Calculated properties

CHGNet 0.3.0 (machine-learned potential) run on Si₂GeO₆ [C2], (001) in-plane biaxial strain of -3% finished: volume = 13.2 Å³/atom
BLYP run on ScLu₂AlO₆ [R3] finished: theoretical E_gap = 4.69 eV
GGA-PBEsol run on Sc2V2PtCu [P4/mmm], at 12 GPa finished: a = 2.984 angstrom, length of lattice vector c = 9.928 angstrom, crystallographic density D_x = 8.459 g/cm³, average distance from each atom to its closest neighbor = 2.646 angstrom, minimum first-shell coordination distance d_min of Cu = 2.699 angstrom, longest Cu bond length in the first coordination shell = 2.984 angstrom
MACE-MPA-0 (machine-learned potential) run on YHg [Pm-3m] finished: volume = 25.9 Å³/atom; vs observed: volume = 24.96 Å³/atom (diffraction)
GGA-PBEsol run on In₅BP₆ [Cm] finished: minimum optical phonon frequency ω_min at the Γ point (imaginary modes negative) = 58.17 cm-1
GGA-PBEsol run on Ga4As3P [Pmm2] finished: volume = 22.0 Å³/atom
HSE06@PBE run on LiH₂AlCO₅ [Imma] finished: theoretical lowest direct band-gap energy E_dir = 7.527 eV
r2SCAN+rVV10 run on tetragonal rutile vanadium(IV) oxide, uniaxial [001] strain of +2% finished: magnetic moment per atom = 0.33 μ_B/atom
GGA-PBE run on scandium orthoniobate (ScNbO₄) [P4̄m2] (remark: without LO-TO splitting) finished: top zone-centre optical mode = 636 cm-1
GGA-PBEsol run on CaTiCd₄Sb₄ [P2/m], uniaxial [010] strain of +2.4% finished: longest Ca bond length in the first coordination shell = 3.724 angstrom, average transverse strain = -0.967 %
SevenNet-0 (machine-learned potential) run on La₄CuGaO₈ [C2/m] finished: formation enthalpy = -2.76 eV atom⁻¹
GGA-PBEsol run on ScCu₃In₂O₆ [C2/m], (001) in-plane biaxial strain of +2.4% finished: longest Cu bond length in the first coordination shell = 1.821 angstrom, lattice strain Δd/d_0 of the (001) planes = -1.526 %
optB88-vdW run on BiVAs2Br2 [Pmm2] finished: N(E) within ~0.4 eV of E_F = 0.433 states/eV per atom, largest on-site spin moment = 2.368 μB
GGA-PBE run on Ta₂ZrCN₂ [Cm], keeping the Ta₂NbCN₂ lattice finished: average distance from each atom to its closest neighbor = 2.090 angstrom, mean bond length between the Zr site and its 6 nearest neighbours = 2.235 angstrom
GGA-PBEsol run on CuGaS2 [P3m1], -2% biaxial strain in the (0001) plane finished: a = 3.652 angstrom, length of lattice vector c = 6.209 angstrom, crystallographic density D_x = 4.572 g/cm³, longest S bond length in the first coordination shell = 2.361 angstrom; vs observed: unstrained CuGaS2 (gallite, I-42d): density = 4.4 g/cm³ (calculated from crystal cell)
GGA-PBE run on Cs₂Ge₂Cl₃Br₃ [Cm] finished: formation enthalpy = -1.32 eV atom⁻¹
optB88-vdW run on SbPO₅ [C2/c], under +2.4% shear between [010] and [100] finished: orientationally averaged effective hole mass (harmonic average) = 3.798 m_e
GGA-PBE run on HfZrTi₂Re₈ [P3m1] finished: crystallographic density D_x = 15.18 g/cm³, average distance from each atom to its closest neighbor = 2.716 angstrom, a = 5.240 angstrom, length of lattice vector c = 8.538 angstrom, mean first-shell distance at the Re site = 2.817 angstrom
GGA-PBEsol run on SnGeTi₂O₈ [P3], under 3 GPa finished: theoretical E_gap = 3.65 eV
WC run on TlInSSe [P4/mmm] finished: N(E) within ~0.2 eV of E_F = 0.499 states/eV per atom, Fermi velocity averaged over the Fermi surface = 7.263 10⁵ m/s
r²SCAN run on CrPtS₄ [P2/m] finished: N(E) within ~0.2 eV of E_F = 0.403 states/eV per atom, spin polarization near E_F = 21.97 %, largest on-site spin moment = 2.617 μB
GGA-PBEsol run on TiWCo₆ [P6̄m2] finished: volume = 11.0 Å³/atom
LDA run on NdIr₃B₂ [P6/mmm], ε = +2.4% along [112̄0], all other strain components zero finished: magnetic moment per atom = 0.55 μ_B/atom
HSEsol run on SnSe, sheet, +0.75% biaxial strain in its plane finished: theoretical lowest direct band-gap energy E_dir = 1.393 eV
r²SCAN run on MgLa2GeO6 [P4/mmm] (remark: doubtful) finished: orientationally averaged effective hole mass (harmonic average) = 1.099 m_e
WC run on HfTaB₂ [P4/mmm], keeping the HfTaC₂ lattice finished: N(E) within ~0.2 eV of E_F = 0.284 states/eV per atom, Fermi velocity averaged over the Fermi surface = 8.272 10⁵ m/s
GGA-PBE run on hafnium zirconate (HfZrO₄) [Cmmm], under biaxial strain of +1.5% in the (001) plane, other dimensions fixed finished: static dielectric constant κ = 41.2; vs observed: Hf0.5Zr0.5O2 (ferroelectric orthorhombic, Pca21): static permittivity = 40 (film, 10 nm, C-V measurement)
GGA-PBEsol run on Al₃PAs₂ [P3m1] finished: volume = 22.1 Å³/atom
HSE run on Zn2NBr [P3m1], on the lattice of Zn2NI finished: theoretical E_gap = 1.21 eV; vs observed: unstrained Zn2NBr (Pna21): band gap = 3.28 eV
rev-vdW-DF2 run on WMo₃S₄Se₄ [P3m1] finished: theoretical E_gap = 0.20 eV
TPSS run on CuCrS2 [R-3m] finished: effective mass of electrons = 0.84 m_e
GGA-PBE run on InAlN2 [P3m1] finished: volume = 13.3 Å³/atom